Computed values

compound, space group, system, lab value, method, result
rhombohedral ordered Ga0.2Al0.8As0.8Sb0.2, "R3m, No. 160", -, -, GGA-PBE, unit cell dimension a 4.127 angstrom; lattice constant c 50.60 angstrom; theoretical density 4.000 g cm⁻³; mean nearest-neighbour distance 2.501 angstrom; shortest Sb nearest-neighbour distance 2.605 angstrom; longest Sb bond length in the first coordination shell 2.681 angstrom
monoclinic Fe3MgGe2O8, "C2/m, No. 12", -, -, PBE+U, unit cell dimension a 10.56 angstrom; cell parameter along the b axis 6.123 angstrom; lattice constant c 5.142 angstrom; conventional unit-cell parameter β 90.10 degrees
monoclinic ordered W0.8Mo0.2, "C2/m, No. 12", under biaxial strain of +1.6% in the (100) plane, -, GGA-PBEsol, unit cell dimension a 12.82 angstrom; cell parameter along the b axis 4.521 angstrom; lattice constant c 2.780 angstrom; theoretical density 17.31 g cm⁻³; mean nearest-neighbour distance 2.699 angstrom; shortest Mo nearest-neighbour distance 2.698 angstrom
tetragonal TaLuO4, "P-4m2, No. 115", external pressure of 9 GPa, TaLuO4 (phase not stated) at ambient pressure: density 9.75 g/cm³, GGA-PBE, unit cell dimension a 3.524 angstrom; lattice constant c 5.203 angstrom; theoretical density 10.79 g cm⁻³; mean nearest-neighbour distance 2.071 angstrom; shortest Lu nearest-neighbour distance 2.125 angstrom; longest Lu bond length in the first coordination shell 2.125 angstrom
orthorhombic IrCo3, "Pmm2, No. 25", under biaxial strain of +3% in the (001) plane, -, GGA-PBE, unit cell dimension a 2.688 angstrom; cell parameter along the b axis 4.247 angstrom; lattice constant c 4.338 angstrom; theoretical density 12.37 g cm⁻³; mean nearest-neighbour distance 2.531 angstrom; shortest Co nearest-neighbour distance 2.513 angstrom
EuGaAl3, I-4m2, +2% biaxial strain in the (001) plane, -, GGA-PBEsol, unit cell dimension a 4.399 angstrom; lattice constant c 10.75 angstrom; theoretical density 4.833 g cm⁻³; mean nearest-neighbour distance 2.726 angstrom; shortest Al nearest-neighbour distance 2.514 angstrom; longest Al bond length in the first coordination shell 2.623 angstrom
trigonal GaB5P3As3, "P3m1, No. 156", -, -, GGA-PBEsol, unit cell dimension a 3.347 angstrom; lattice constant c 17.00 angstrom; theoretical density 4.443 g cm⁻³; mean nearest-neighbour distance 2.036 angstrom; shortest Ga nearest-neighbour distance 2.297 angstrom; longest Ga bond length in the first coordination shell 2.404 angstrom
monoclinic Ti4Mn2O9F2, "C2/m, No. 12", -, -, PBE+U, unit cell dimension a 15.15 angstrom; cell parameter along the b axis 3.644 angstrom; lattice constant c 10.15 angstrom; conventional unit-cell parameter β 130.8 degrees
In4Sb3Bi, Pmm2, -, -, GGA-PBEsol, unit cell dimension a 4.644 angstrom; cell parameter along the b axis 9.296 angstrom; lattice constant c 6.569 angstrom; theoretical density 6.052 g cm⁻³; mean nearest-neighbour distance 2.835 angstrom
tetragonal Bi2YO4Cl, "P4/mmm, No. 123", "ε_[001] = +0.75%, uniaxial", "unstrained Bi2YO4Cl (P4/mmm): a = 3.849, c = 8.885 Å (powder X-ray diffraction)", GGA-PBE, unit cell dimension a 3.893 angstrom; lattice constant c 9.153 angstrom; theoretical density 7.260 g cm⁻³; mean nearest-neighbour distance 2.416 angstrom; shortest Bi nearest-neighbour distance 2.251 angstrom; longest Bi bond length in the first coordination shell 2.251 angstrom
monoclinic Al4SnZnO8, "C2/m, No. 12", under biaxial strain of -0.75% in the (001) plane, -, GGA-PBEsol, unit cell dimension a 10.01 angstrom; cell parameter along the b axis 5.974 angstrom; lattice constant c 5.825 angstrom; theoretical density 4.743 g cm⁻³; mean nearest-neighbour distance 1.890 angstrom; shortest Sn nearest-neighbour distance 2.274 angstrom
tetragonal SnCdCu2O4, "P4mm, No. 99", -, -, rVV10, unit cell dimension a 3.879 angstrom; lattice constant c 7.746 angstrom; theoretical density 6.015 g cm⁻³; mean nearest-neighbour distance 2.046 angstrom
trigonal HfTi2CN2, "P3m1, No. 156", under biaxial strain of +1% in the (0001) plane, -, GGA-PBE, unit cell dimension a 3.147 angstrom; lattice constant c 7.526 angstrom; theoretical density 8.086 g cm⁻³; mean nearest-neighbour distance 2.184 angstrom; shortest C nearest-neighbour distance 2.186 angstrom; longest C bond length in the first coordination shell 2.248 angstrom
orthorhombic ZrNb2O6, "Immm, No. 71", -, -, GGA-PBE, unit cell dimension a 3.568 angstrom; cell parameter along the b axis 5.012 angstrom; lattice constant c 10.65 angstrom; theoretical density 6.503 g cm⁻³; mean nearest-neighbour distance 2.163 angstrom; shortest O nearest-neighbour distance 2.156 angstrom
Pb2Ge5Si5, P3m1, -, -, r²SCAN, unit cell dimension a 4.088 angstrom; lattice constant c 20.10 angstrom; theoretical density 5.239 g cm⁻³; mean nearest-neighbour distance 2.433 angstrom; shortest Si nearest-neighbour distance 2.390 angstrom; longest Si bond length in the first coordination shell 2.582 angstrom
Pt4GeSi3, Pm, at 16 GPa, -, GGA-PBE, unit cell dimension a 5.554 angstrom; cell parameter along the b axis 3.561 angstrom; lattice constant c 5.889 angstrom; theoretical density 13.36 g cm⁻³; mean nearest-neighbour distance 2.419 angstrom; average distance from the Pt site to its 10 nearest neighbors 2.645 angstrom